Simulation summary

| Compound | Space group | System | Functional | Calculated energy band gap [eV] | measured |
|---|---|---|---|---|---|
| PtTa | P4/nmm, tetragonal | - | MS-B86bl | 0.0 | PtTa (phase not stated): band gap 0 eV (a metal, no gap) |
| Al3In4N2Sb5 | R3m, rhombohedral | - | hybrid DFT (HSE06) | 0.0 | - |
| AgCd2GaTe4 | I-42m, tetragonal | -0.5% biaxial strain in the (001) plane | DD-r2SCANH | 1.5 | - |
| ordered Cs0.2K0.4Rb0.4F | C2/m, monoclinic | - | DFT-LDA | 5.4 | - |
| MnGaGe | Fmmm | - | DFT (PBEsol) | 0.0 | - |
| SrAuIn2Ge | I4mm | +0.5% uniaxial strain along [110] | r2SCAN+SOC | 0.0 | - |
| Ca3S4Sb2Te2 | R-3m, rhombohedral | +1.5% biaxial strain in the (0001) plane, other dimensions held | HSE06+D3(BJ) | 1.3 | - |
| AsH3K3Na3Sb2 | R3, rhombohedral | - | DFT-LDA | 0.6 | - |
| LiInAs | P-3m1 | on the lattice of LiInP | MS2 | 0.4 | - |
| Na2PtSe2 | Cmc21 | +2.4% uniaxial strain along [010] | evGW@r2SCAN | 2.3 | - |
| Al2CuV | P4/mmm, tetragonal | - | DFT (PBEsol) | 0.0 | - |
| AsB5P3Sb | R3m, rhombohedral | - | TM | 0.2 | - |
| CuGeZr2 | P4/mmm, tetragonal | on the lattice of Ti2CuGe | hybrid DFT (HSE06) | 0.0 | - |
| Pt5Rh | C2/m, monoclinic | +3.6% uniaxial strain along [100], other dimensions held | hybrid DFT (HSE06) | 0.0 | - |
| PdSiTe | F-43m, cubic | on the lattice of PdGeTe | DFT (r2SCAN) | 0.0 | - |
| CHf3N | R3m, rhombohedral | - | OFR2 | 0.0 | - |
| AlAsSZn | R3m, rhombohedral | on the lattice of ZnAlPS | hybrid DFT (HSE06) | 2.5 | - |
| ordered Ba0.25Sr0.75TiO3 | P4/mmm, tetragonal | - | hybrid DFT (HSE06) | 3.2 | Ba0.25Sr0.75TiO3 (alloy, Pm-3m): band gap 3.4 eV (film, UV-vis spectrophotometry) |
| AlGe2Sb | I-42d, tetragonal | +1.6% biaxial strain in the (001) plane, other dimensions held | hybrid DFT (HSE06) | 0.6 | - |
| MgAgAs-type GePtTi | - | at 6 GPa | hybrid DFT (HSE06) | 1.7 | - |
| InNO2Zn2 | Cmc2_1, orthorhombic | on the lattice of Zn2GaNO2 | hybrid DFT (HSE06) | 1.9 | - |
| AlAsGaN | P3m1, trigonal | - | DFT (PBEsol) | 0.0 | - |
| ordered Ge0.5Si1.5C3 | Cm, monoclinic | at 10 GPa | HSEsol | 0.0 | - |
| Cu2Ir2Ni | R-3m, rhombohedral | - | PBEsol+SOC | 0.0 | - |
| Hg2InKSe4 | I222, orthorhombic | +4.5% shear strain between [100] and [010] | hybrid DFT (HSE06) | 2.2 | - |
| Cd2HgSe3 | Cc, monoclinic | +1.5% biaxial strain in the (001) plane | DFT (r2SCAN) | 0.4 | - |
| BaSe3 | P-42_1m, tetragonal | - | sX-LDA | 1.5 | band gap 1.6 eV (powder, optical absorption edge) |
| Rb2Cd2OSe2 | C2/m | - | PBEsol+U | 1.3 | - |
| ordered Ba0.5Sr0.5MgSi0.75Ge0.25 | I4mm, tetragonal | - | optB88-vdW | 0.0 | - |
| RuCoGa2 | P4/mmm | on the lattice of RuPtGa2 | DFT (r2SCAN) | 0.0 | - |
| LaO2 | P-1, triclinic | - | DFT-LDA | 0.0 | - |
| ordered SiSe0.5S1.5 | C2, monoclinic | - | hybrid DFT (HSE06) | 3.9 | - |